Calculated properties

* InSc5N6 (#47): HSE06 computed minimum direct energy gap 1.492 eV
* Ca3SiO (Imma), -1.2% uniaxial strain along [010]: PBEsol cell volume per atom 20.1 Å³/atom [experiment: unstrained Ca3SiO (Pnma): volume 20.98 Å³/atom (diffraction)]
* SrTiPt2Ga (I-4m2), -1% biaxial strain in the (001) plane: r2SCAN softest optical mode frequency at q = 0 (negative if unstable) 94.86 cm⁻¹
* Al3MgCa2 (#166): PET-MAD-S 1.6 (machine-learned potential) elastic stiffness coefficient c44 33.17 GPa, VRH Poisson's ratio 0.201, longitudinal sound velocity vl (polycrystalline) 6.326 km s⁻¹, aggregate shear-wave velocity VS 3.871 km s⁻¹, elastic-constant Debye temperature TD 448.5 K
* MoWTaP3 (#146): PET-OMat-S (machine-learned potential) B0 207 GPa
* Nb6CN5 (#155): PET-OMat-S (machine-learned potential) B0 302 GPa
* NiCs2F5 (#123), -1.2% strain applied along the [001] axis: sX-LDA total magnetic moment per atom 0.00 Bohr magnetons per atom
* RbIBr (#12): PBEsol (remark: doubtful) direction-averaged hole mass mh (harmonic mean) 2.426 m_e
* CuYS2 (Pnma): HSE06 computed minimum direct energy gap 2.261 eV
* MoHfGe (#62), biaxially strained by +3% in the (100) plane: r2SCAN+SOC near-Fermi-level density of states (DOS, window half-width ≈ 0.4 eV) 0.433 states/eV per atom
* D03 GaFe3, at p = 6 GPa: LDA total magnetic moment per atom 1.32 Bohr magnetons per atom
* Cu6Rh3Ag (#6): PBEsol near-Fermi-level density of states (DOS, window half-width ≈ 0.4 eV) 0.763 states/eV per atom, highest Gamma-point phonon wavenumber of the calculated cell 284.9 cm⁻¹, mixing energy relative to Rh2Cu3 and Ag2Cu3 in the R-3m structure 55.55 meV atom⁻¹
* MnW3 (#65): r2SCAN near-Fermi-level density of states (DOS, window half-width ≈ 0.2 eV) 0.618 states/eV per atom, average Fermi velocity 4.798 10⁵ m/s, spin polarization near EF -4.15 %, maximum local spin moment 2.894 μ_B
* ordered HgSe0.5S0.5 (#1): MACE-MPA-0+D3(BJ) (machine-learned potential) B0 27 GPa
* Al5NAsP2Sb (#8): SevenNet-l3i5 (machine-learned potential) B0 74 GPa
* Ba2CaAu (P4/mmm): AM05 ΔHf -0.32 eV/atom
* SrCuP (P63/mmc): HSE06 (remark: without LO-TO splitting) highest phonon wavenumber at q = 0 (without LO–TO splitting) 259 cm⁻¹
* Al3MgBa (#119): LAK cell volume per atom 25.2 Å³/atom
* GaBa2SbO6 (#225): PBEsol ΔHf -2.32 eV/atom
* YGe2TaO8 (#119): PBEsol (remark: without LO-TO splitting) highest phonon wavenumber at q = 0 (without LO–TO splitting) 883 cm⁻¹
* KLiCu2Se2 (C2/m): r2SCAN computed electronic band gap 0.80 eV
* Zn2K3RbAs2H2 (#6), -1.2% strain applied along the [001] axis: r2SCAN energy difference ΔE with respect to the unstrained lattice 0.272 meV atom⁻¹, uniaxial stress (tension positive) -0.273 GPa
* ordered Si0.5Ge0.5 (#186): PET-MAD-S 1.6 (machine-learned potential) cell volume per atom 21.4 Å³/atom
* cubic ZnRbF3: PBEsol (remark: without LO-TO splitting) highest phonon wavenumber at q = 0 (without LO–TO splitting) 368 cm⁻¹